DFT results

formula, space group, system, functional, theoretical E_gap [eV], expt.
RuTe2, Pa-3, "+3% biaxial strain in the (001) plane, other dimensions held", GGA-PBE, 0.15, "unstrained RuTe2 (Pa-3): band gap 0.39 eV (single crystal, optical absorption)"
MoSSe, -, 2D sheet, HSE06@PBE, 2.00, -
SiO₂, "C2/c, #15", -0.75% (001) biaxial strain, HSE06, 7.36, unstrained SiO2 (phase not stated): band gap 9.0 eV (300 K)
Si₅GeN₈, "Pm, #6", +1.2% uniaxial deformation along [010], GGA-PBEsol, 3.79, -
ε-TaN, "P6̄2m, #189", -, LAK, 0.00, "band gap 0 eV (ε, hexagonal, a metal, no gap)"
V₂ScK₂CsO₈, "P3̄m1, #164", -, HSE06, 4.59, -
In₃Te₄, "Fd3̄m, #227", -, r²SCAN, 0.00, -
In₂Ni₃Pd₃Sb₂, "Pmm2, #25", -, GGA-PBE, 0.00, -
pyrochlore Nb₂Hg₂O₇, -, "(001) biaxial strain, ε∥ = +1%, ε⊥ = 0", GGA-PBE, 0.55, Nb2Hg2O7 (Fd-3m): band gap 1.8 eV (n-type electrode)
NbTa₂PO₁₀, "Amm2, #38", -, GGA-PBE, 3.24, -
CrTaO4, Cmmm, on the lattice of CrVO4, GGA-PBEsol, 0.00, "unstrained CrTaO4 (alloy, P42/mnm): band gap 2.82 eV (UV-vis diffuse reflectance)"
NbW₃Se₂Te₆, "Pm, #6", -, rev-vdW-DF2, 0.00, -
Pb2SSe, R-3m, -, GW (G0W0@PBE), 0.82, "PbS0.5Se0.5 (alloy, Fm-3m): band gap 0.33 eV (300 K)"
PdHfTe₂S₂, "P2/m, #10", -, r²SCAN, 0.00, -
TaAlSr₂O₆, "C2/m, #12", "ε = +3% along [010], all other strain components zero", r²SCAN, 4.01, -
HfSnO₄, "P4̄2₁m, #113", -1.5% uniaxial deformation along [110], r2SCAN+rVV10, 3.34, -